- zinc-blende BP, pressure: 5 GPa: DFT (PBEsol) hole mass (harmonic mean over directions) 0.278 m_e, shear modulus (Hill average) 169.8 GPa, Young's modulus (Hill average) 391.4 GPa, elastic constant C11 368.4 GPa, elastic constant C12 97.34 GPa; vs observed: BP (F-43m) at ambient pressure: shear modulus 136 GPa, Young's modulus 362 GPa (polycrystal, nanoindentation), C11 354 GPa (single crystal, picosecond interferometry at room temperature); BP (zincblende, F-43m) at ambient pressure: C12 100 GPa (298 K, Brillouin scattering)
- Pd3Pb [Pm-3m]: DFT-LDA bulk modulus 178 GPa
- trigonal Ta2Nb [P-3m1], lattice fixed to that of NbMo2: PET-OMAD-S (machine-learned potential) (remark: without LO-TO splitting) top optical phonon 197 cm-1
- hexagonal ordered Si0.5Sn0.5 [P6_3mc], (0001) in-plane biaxial strain of +2.25%: DFT (PBEsol) energy relative to the unstrained cell 11.16 meV/atom, mean in-plane stress, positive in tension 2.707 GPa
- monoclinic ordered BaAl0.5Ga0.5SiH [Cm]: DFT (PBEsol) volume 20.1 Å³/atom
- ZnTe, pressure: 1 GPa: LAK volume 29.6 Å³/atom; vs observed: ZnTe (F-43m) at ambient pressure: volume 28.08 Å³/atom (diffraction)
- Cu3Au-type SnPt3, pressure: 9 GPa: SCAN volume 15.3 Å³/atom; vs observed: SnPt3 (Pm-3m) at ambient pressure: volume 16.00 Å³/atom (diffraction)
- tetragonal Ca3BN3 [P4/mmm], (001) in-plane biaxial strain of -2.4%: SevenNet-l3i5 (machine-learned potential) energy relative to the unstrained cell 8.229 meV/atom, mean in-plane stress, positive in tension -3.819 GPa
- tetragonal ordered Zn0.5Cd0.5Te [P-4m2]: DFT (PBEsol) volume 31.0 Å³/atom
- zinc-blende BN: MACE-MPA-0 (machine-learned potential) volume 6.0 Å³/atom; vs observed: volume 5.91 Å³/atom (diffraction)
- beta-cristobalite SiO2 [I-42d], pressure: 2 GPa: r2SCAN meta-GGA mean electron mass 0.53 m_e; vs observed: SiO2 (amorphous): electron mass 0.5 m_e (film, tunnelling effective mass, thermally grown thin oxide, Fowler-Nordheim tunnelling)
- rock-salt LiBr [Fm-3m]: PBE+D3 volume 20.0 Å³/atom; vs observed: volume 20.81 Å³/atom (diffraction)
- anatase TiO2, pressure: 4.5 GPa: DFT-LDA lowest optical phonon at the zone centre (negative if imaginary) 159.0 cm⁻¹
- W2BSi [P-6m2]: DFT (PBEsol) density of states within about 0.2 eV of the Fermi level 0.584 states/eV per atom, mean Fermi velocity 3.848 10⁵ m/s, shear modulus (Hill average) 88.19 GPa, Young's modulus (Hill average) 238.5 GPa, elastic constant C11 314.7 GPa, elastic constant C12 257.0 GPa
- rhombohedral ordered Ga0.5Al0.5N [R3m], +1% uniaxial strain parallel to [1-100]: DFT (PBEsol) shear modulus (Hill average) 110.9 GPa, Young's modulus (Hill average) 278.8 GPa, energy relative to the unstrained cell 0.944 meV/atom, uniaxial stress, positive in tension 2.972 GPa, Poisson's ratio (Hill average) 0.257
- antifluorite K2Te: DFT-LDA mean electron mass 0.28 m_e
- trigonal TiNb2C3 [P-3m1]: SevenNet-0 (machine-learned potential) bulk modulus 281 GPa
- AlAs, (001) in-plane biaxial strain of -0.75%: GFN1-xTB (tight binding) energy relative to the unstrained cell 0.588 meV/atom, mean in-plane stress, positive in tension -0.603 GPa
- MgO, sheared by +1.5% between the [001] and [110] axes: r2SCAN meta-GGA mean electron mass 0.37 m_e
- α-AlF3 [R-3c], (0001) in-plane biaxial strain of -1.5%: DFT (PBEsol) volume 10.8 Å³/atom; vs observed: unstrained AlF3 (R-3c): volume 10.92 Å³/atom (diffraction)
- tetragonal ordered Sc0.5Al0.5N [P-4m2], (100) in-plane biaxial strain of +1.5%: DFT (PBEsol) volume 12.6 Å³/atom
- hexagonal Zn5Ca [P6/mmm]: DFT (PBE) volume 16.8 Å³/atom
- CaCu2Si2 [I4/mmm]: DFT (PBEsol) volume 15.7 Å³/atom; vs observed: volume 16.32 Å³/atom (diffraction)
- hexagonal ordered Mg0.5Zn0.5O [P-6m2], (0001) in-plane biaxial strain of -1%: DFT (PBEsol) volume 11.1 Å³/atom